First-principles data

We ran revPBE+D3 on SmAlO3 (samarium aluminate) (space group #62) and found that its ε(0) is 19.2. Experimentally, it has a static permittivity of 20 (perovskite, ceramic, at microwave frequency).
When face-centered cubic aluminum is calculated with r2SCAN+D4, the isotropic modulus of rigidity is 46.2 GPa, the isotropic Young's modulus is 120 GPa, the orientation-averaged Poisson's ratio is 0.294, the C11 is 150 GPa, the C12 is 70.1 GPa and the C13 is 70.1 GPa. Experiment gives it a shear modulus of 26 GPa (fcc), a Young's modulus of 72 GPa (fcc, 293 K), a Poisson's ratio of 0.34 (face-centered cubic), a C11 of 112 GPa (single crystal, 293 K) and a C12 of 61 GPa (fcc, single crystal, 298 K).
When VNa3B6O13 (space group #19) is calculated with LAK, the calculated band gap is 3.89 eV.
We ran revPBE+D3 on rock-salt lanthanum monosulfide and found that its average volume per atom is 24.3 A^3/atom. Experiment gives it a volume of 24.24 Å³/atom (diffraction).
When ilmenite magnesium titanate is calculated with revPBE, the C33 is 243 GPa, the C44 is 67.4 GPa and the C66 is 87.1 GPa.
We ran B3LYP on Ba3MgNb2O9 (barium magnesium niobate) (space group #164) and found that its ε(0) is 53.3. As measured, it has a static permittivity of 32 (perovskite, ceramic, 2 mol% Mn added, at 9.9 GHz).
We ran r2SCAN0 on cubic gallium phosphide and found that its bulk modulus B0 is 94 GPa. Experimentally, it has a bulk modulus of 91.43 GPa.
We ran vdW-DF2 on Ti5Si3 (pentatitanium trisilicide) (space group #193) and found that its C33 is 236 GPa, its C44 is 76.4 GPa and its C66 is 72.6 GPa. Experiment gives it a C33 of 268 GPa (hexagonal Ti5Si3, 298 K), a C44 of 93 GPa (hexagonal Ti5Si3, 298 K) and a C66 of 89.3 GPa (single crystal, rectangular parallelepiped resonance).